DFT results

compound; space group; case; functional; remark; result; measured
trigonal ZnGeSe; P3m1; -; HSE; -; computed bandgap energy 0.0 eV; -
LaCdPS; R-3m; -; HSE12; -; computed minimum direct band gap 1.682 eV; -
CsRbCdNiF6; F-43m; spins ferromagnetic; HISS; -; maximum atom-resolved spin moment 1.822 Bohr magnetons; -
orthorhombic In5GaP5Sb; Pmm2; -; MACE-MPA-0 (machine-learned potential); -; Debye temperature from elastic constants 256.6 K; -
monoclinic NbOBr2 (niobium oxide dibromide); C2/m; -; HSE06+D3; -; computed minimum direct band gap 1.796 eV; -
monoclinic Ni-Ag-Cu compound Ni2AgCu5; C2/m; -1% biaxial strain in the (010) plane; GGA-PBEsol; -; net magnetic moment μ 0.0 Bohr magnetons per atom; -
trigonal BeHg5Te6 (beryllium mercury telluride); P3m1; -; PET-OMat-S (machine-learned potential); -; softest optical mode frequency at q = 0 (negative if unstable) 15.87 cm^-1; -
orthorhombic In3Al2P3Sb2; Imm2; -1% uniaxial strain along [100]; GGA-PBEsol; -; CBM effective mass 0.07 m0; -
MnN; I4/mmm; +1% biaxial strain in the (100) plane; PET-OMat-S (machine-learned potential); -; "E_strain 1.930 meV atom⁻¹; ⟨σ_∥⟩ (tension positive) 2.789 GPa"; -
Mg4PtPdGe2; P-6m2; -; SG4; -; volume per atom 18 A^3/atom; -
Mn2Ga3; P-3m1; -1.2% biaxial strain in the (0001) plane; v2-sregTM; -; "density of electronic states g(E) within roughly 0.2 eV on either side of the Fermi level 0.694 states/eV per atom; DOS spin polarization near E_F 23.45 %; maximum atom-resolved spin moment 1.877 Bohr magnetons"; -
monoclinic MgZnO2 (magnesium zinc oxide); Cm; -; rigid-ion Morse (force field); -; energy relative to the ordered Pm structure 1.154 meV atom⁻¹; -
tetragonal Cr-Fe-Pt-Ni compound Cr4Fe2PtNi3; P4mm; -; r²SCAN; doubtful: it relaxed to a cell whose proportions differ from the given one's by over 8%; net magnetic moment μ 1.1 Bohr magnetons per atom; -
NiAgB2F8; P-3m1; -; r²SCAN; -; net magnetic moment μ 0.1 Bohr magnetons per atom; -
tetragonal VF5 (vanadium pentafluoride); P4/n; -; r2SCAN+D3(BJ); -; volume per atom 13 A^3/atom; VF5 (Pnma): volume 14.16 Å³/atom (diffraction)
orthorhombic Sn-Pd-In compound SnPd4In; Cmmm; -; r²SCAN; -; volume per atom 17 A^3/atom; -